Calculated properties

Bi1 Mg1 Rh1 (space group No. 63) by r2SCAN+rVV10 => shear modulus μ 39 GPa, Young's modulus E 104 GPa
CuInTe2 (space group I-42d) by DFT (r2SCAN) => shear modulus μ 22 GPa, Young's modulus E 57 GPa [lab value: Young's modulus = 64 GPa (chalcopyrite, ultrasound)]
Ir1 K3 Li1 O4 (space group No. 15) by DFT (r2SCAN) => shear modulus μ 18 GPa, Young's modulus E 47 GPa
Co1 Ge1 S1 (space group No. 14) by DFT (r2SCAN) => shear modulus μ 103 GPa, Young's modulus E 247 GPa
Al3 Fe7 (space group No. 12) by DFT (r2SCAN) => shear modulus μ 59 GPa, Young's modulus E 157 GPa
Nd2CoS (space group Cmcm) by DFT (r2SCAN) => shear modulus μ 38 GPa, Young's modulus E 96 GPa
CaHfPt2 (space group Fm-3m) by DFT (r2SCAN) => shear modulus μ 35 GPa, Young's modulus E 96 GPa
ZrMo2O8 (space group C2/c) by DFT (r2SCAN) => shear modulus μ 46 GPa, Young's modulus E 120 GPa
Ge1 N1 V3 (space group No. 63) by DFT (r2SCAN) => shear modulus μ 84 GPa, Young's modulus E 223 GPa
ordered In<sub>0.2</sub>Ga<sub>0.8</sub>As (space group No. 44) by r2SCAN+rVV10 => shear modulus μ 43 GPa, Young's modulus E 107 GPa
tetragonal WSi<sub>2</sub> (space group No. 139) by DFT (r2SCAN) => shear modulus μ 208 GPa, Young's modulus E 482 GPa [lab value: shear modulus = 204 GPa, Young's modulus = 468 GPa]
Cu2 Ge1 Li1 (space group No. 225) by DFT (PBEsol) => shear modulus μ 44 GPa, Young's modulus E 117 GPa
Ce4N3F (space group Cmmm) by DFT (r2SCAN) => shear modulus μ 71 GPa, Young's modulus E 173 GPa
layered perovskite Ca<sub>3</sub>Ti<sub>2</sub>O<sub>7</sub> by DFT (r2SCAN) => shear modulus μ 79 GPa, Young's modulus E 202 GPa
As3 Ca2 Cu1 Mg2 (space group No. 194) by r2SCAN+rVV10 => shear modulus μ 45 GPa, Young's modulus E 108 GPa
Ag4 Zn2 Zr3 (space group No. 66) by r2SCAN+rVV10 => shear modulus μ 55 GPa, Young's modulus E 144 GPa
Cu1 Ga3 Ti5 (space group No. 193) by DFT (r2SCAN) => shear modulus μ 77 GPa, Young's modulus E 192 GPa
Heusler YAu<sub>2</sub>In by DFT (r2SCAN) => shear modulus μ 24 GPa, Young's modulus E 67 GPa
B2 Ni5 Y1 (space group No. 71) by DFT (r2SCAN) => shear modulus μ 93 GPa, Young's modulus E 241 GPa
As1 Te5 Zr4 (space group No. 156) by r2SCAN+rVV10 => shear modulus μ 25 GPa, Young's modulus E 62 GPa
Ca1 O2 V1 (space group No. 227) by r2SCAN+U => shear modulus μ 97 GPa, Young's modulus E 238 GPa
Sr7Pb3N2 (space group Pmna) by DFT (r2SCAN) => shear modulus μ 27 GPa, Young's modulus E 65 GPa
Ti2Al3 (space group P4/m) by DFT (r2SCAN) => shear modulus μ 87 GPa, Young's modulus E 209 GPa
B6 Co20 Mn3 (space group No. 225) by DFT (r2SCAN) => shear modulus μ 109 GPa, Young's modulus E 277 GPa
CaGe2O5 (space group Pbam) by DFT (r2SCAN) => shear modulus μ 92 GPa, Young's modulus E 234 GPa
In5 Li2 (space group No. 127) by DFT (r2SCAN) => shear modulus μ 14 GPa, Young's modulus E 37 GPa
MnGaO3F (space group Imma) by r2SCAN+U+rVV10 => shear modulus μ 100 GPa, Young's modulus E 260 GPa
zinc blende GaBi by r2SCAN+rVV10 => shear modulus μ 24 GPa, Young's modulus E 62 GPa
cubic La<sub>2</sub>O<sub>3</sub> (space group No. 206) by DFT (r2SCAN) => shear modulus μ 43 GPa, Young's modulus E 114 GPa
Bi1 Sb1 Sn1 Zn1 (space group No. 160) by r2SCAN+rVV10 => shear modulus μ 18 GPa, Young's modulus E 48 GPa
Ca1 Si3 Sr4 (space group No. 140) by DFT (r2SCAN) => shear modulus μ 26 GPa, Young's modulus E 63 GPa
diamond (C) by DFT (r2SCAN) => shear modulus μ 548 GPa, Young's modulus E 1171 GPa [lab value: shear modulus = 532.6 GPa (diamond, single crystal, GHz-ultrasonic interferometry), Young's modulus = 1200 GPa (diamond, natural diamond)]